Calculated properties

Calculations on NaCuSi (P63/mmc) with DFT (PBEsol) yield a Drude plasma energy ħω_p averaged over directions of 6.867 eV, a basal-plane Drude plasma energy ħω_p of 7.667 eV, an ωp ∥ c of 4.888 eV, a bulk resistivity × MFP, directional mean of 8.514 10⁻¹⁶ Ω m², a ρλ perpendicular to the c-axis of 7.022 10⁻¹⁶ Ω m² and a bulk resistivity × MFP, c direction of 14.80 10⁻¹⁶ Ω m².
With DFT (r2SCAN), we obtain for D022 TiAl3 (I4/mmm) (remark: doubtful) a Drude plasma energy ħω_p averaged over directions of 4.414 eV, a basal-plane Drude plasma energy ħω_p of 4.546 eV, an ωp ∥ c of 4.135 eV and a bulk resistivity × MFP, c direction of 15.13 10⁻¹⁶ Ω m².
With DFT (PBEsol), we obtain for SrCd (Pm-3m) (under +2.25% shear between [001] and [110]) (remark: doubtful: the differences between the cells may be largely numerical noise or rounding) a Drude plasma energy ħω_p averaged over directions of 4.840 eV and a bulk resistivity × MFP, directional mean of 14.92 10⁻¹⁶ Ω m².
With DFT (PBEsol), we obtain for B1 ScAs a Drude plasma energy ħω_p averaged over directions of 3.141 eV, a bulk resistivity × MFP, directional mean of 37.11 10⁻¹⁶ Ω m², a VRH Poisson's ratio of 0.241, a longitudinal sound velocity vl (polycrystalline) of 5.830 km/s, a speed of sound (shear waves, polycrystal) of 3.406 km/s and an elastic Debye temperature θD of 415.8 K.
With DFT (PBEsol), we obtain for LuAuGe (P6_3mc) a Drude plasma energy ħω_p averaged over directions of 1.699 eV, a basal-plane Drude plasma energy ħω_p of 1.877 eV, an ωp ∥ c of 1.270 eV, a bulk resistivity × MFP, directional mean of 81.63 10⁻¹⁶ Ω m², a ρλ perpendicular to the c-axis of 69.25 10⁻¹⁶ Ω m² and a bulk resistivity × MFP, c direction of 127.0 10⁻¹⁶ Ω m².
Calculations on kotulskite (PdTe) (P6_3/mmc) (biaxially strained by -0.75% in the (0001) plane) with DFT (r2SCAN) (remark: doubtful: the k-mesh, or the interpolation on it, may be too coarse) yield a Drude plasma energy ħω_p averaged over directions of 5.568 eV, a basal-plane Drude plasma energy ħω_p of 4.989 eV, an ωp ∥ c of 6.575 eV, a bulk resistivity × MFP, directional mean of 10.74 10⁻¹⁶ Ω m², a ρλ perpendicular to the c-axis of 13.82 10⁻¹⁶ Ω m² and a bulk resistivity × MFP, c direction of 7.433 10⁻¹⁶ Ω m².
With DFT (PBEsol), we obtain for YTiGe (P4/nmm) a Drude plasma energy ħω_p averaged over directions of 2.504 eV, a basal-plane Drude plasma energy ħω_p of 2.820 eV, an ωp ∥ c of 1.706 eV, a bulk resistivity × MFP, directional mean of 19.06 10⁻¹⁶ Ω m², a ρλ perpendicular to the c-axis of 15.19 10⁻¹⁶ Ω m² and a bulk resistivity × MFP, c direction of 38.87 10⁻¹⁶ Ω m².
Calculations on AuCu3-type YPt3 with DFT (PBEsol) yield a Drude plasma energy ħω_p averaged over directions of 4.997 eV, a bulk resistivity × MFP, directional mean of 10.06 10⁻¹⁶ Ω m², a VRH Poisson's ratio of 0.306, a longitudinal sound velocity vl (polycrystalline) of 4.325 km/s, a speed of sound (shear waves, polycrystal) of 2.285 km/s and an elastic Debye temperature θD of 297.1 K.
Calculations on rock-salt TaC with DFT (r2SCAN) yield a Drude plasma energy ħω_p averaged over directions of 8.443 eV and a bulk resistivity × MFP, directional mean of 6.991 10⁻¹⁶ Ω m². Experiment gives it a plasma energy of 7.9 eV (fit to optical phase data).
With DFT (PBEsol), we obtain for Ag a Drude plasma energy ħω_p averaged over directions of 9.206 eV, a bulk resistivity × MFP, directional mean of 8.339 10⁻¹⁶ Ω m², a VRH Poisson's ratio of 0.365, a longitudinal sound velocity vl (polycrystalline) of 3.944 km/s, a speed of sound (shear waves, polycrystal) of 1.821 km/s and an elastic Debye temperature θD of 239.2 K. Experiment gives Ag (Fm-3m) a plasma energy of 9.1 eV (Drude model parameter), a Poisson's ratio of 0.37 (fcc, 298 K), a longitudinal speed of sound of 3.65 km/s (polycrystal, 295 K), a transverse speed of sound of 1590 m/s (from measured elastic properties) and a Debye temperature of 215 K (representative value).
Calculations on hexagonal close-packed La with DFT (PBEsol) yield a Drude plasma energy ħω_p averaged over directions of 5.275 eV, a basal-plane Drude plasma energy ħω_p of 5.100 eV, an ωp ∥ c of 5.609 eV, a bulk resistivity × MFP, directional mean of 8.387 10⁻¹⁶ Ω m², a ρλ perpendicular to the c-axis of 9.004 10⁻¹⁶ Ω m² and a bulk resistivity × MFP, c direction of 7.375 10⁻¹⁶ Ω m².
Calculations on ScAuGe (P6_3mc) (biaxially strained by +0.5% in the (0001) plane) with DFT (PBEsol) yield a Drude plasma energy ħω_p averaged over directions of 1.556 eV, a basal-plane Drude plasma energy ħω_p of 1.713 eV, an ωp ∥ c of 1.178 eV, a bulk resistivity × MFP, directional mean of 71.90 10⁻¹⁶ Ω m², a ρλ perpendicular to the c-axis of 70.03 10⁻¹⁶ Ω m² and a bulk resistivity × MFP, c direction of 75.96 10⁻¹⁶ Ω m².